Al3NPAs (Imm2), at 2.5 GPa by PBEsol (remark: without LO-TO splitting) → highest optical phonon frequency at Γ 517 cm^-1
fluorite-type PtSn2 by r²SCAN-L → cell volume per atom 23.3 Å³/atom [experiment: volume = 22.19 Å³/atom (diffraction)]
As2Se3 (C2/m, #12) by r²SCAN+D3(BJ) → calculated minimum direct band gap 0.815 eV [experiment: As2Se3 (phase not stated): smallest direct gap = 2.0 eV (single crystal, 300 K, optical absorption)]
BaCaMg (P4/nmm, #129) by HSEsol+SOC → DOS within ~0.2 eV of EF 0.872 states/eV per atom
Y2C electride by AM05 → DOS within ~0.2 eV of EF 0.943 states/eV per atom, average vF 2.159 10⁵ m/s
ordered ZrIn0.5Al0.5 (P4/mmm, #123), +1% equibiaxial strain in (100), other strain components zero by HSE06 → lowest optical phonon frequency at Γ (imaginary shown as negative) 95.91 cm^-1
Si3C (Pmn21), -0.5% biaxial strain in the (100) plane by HSE06 → calculated energy band gap 0.00 eV
PdAu2Zn2 (R-3m, #166) by SevenNet-0 (machine-learned potential) → cell volume per atom 15.9 Å³/atom
BaPt3 (R-3m, #166), -1.5% uniaxial strain parallel to [11-20] by PBEsol → cell volume per atom 23.8 Å³/atom
ZnSiPSb (I212121, #24) by r2SCAN → calculated minimum direct band gap 0.739 eV
Ag2ScF5 (Immm, #71), at p = 3 GPa by HSE12s → calculated energy band gap 3.85 eV
YZrTaO6 (P42nm), on the lattice of ScZrTaO6 by PBEsol (remark: without LO-TO splitting) → highest optical phonon frequency at Γ 879 cm^-1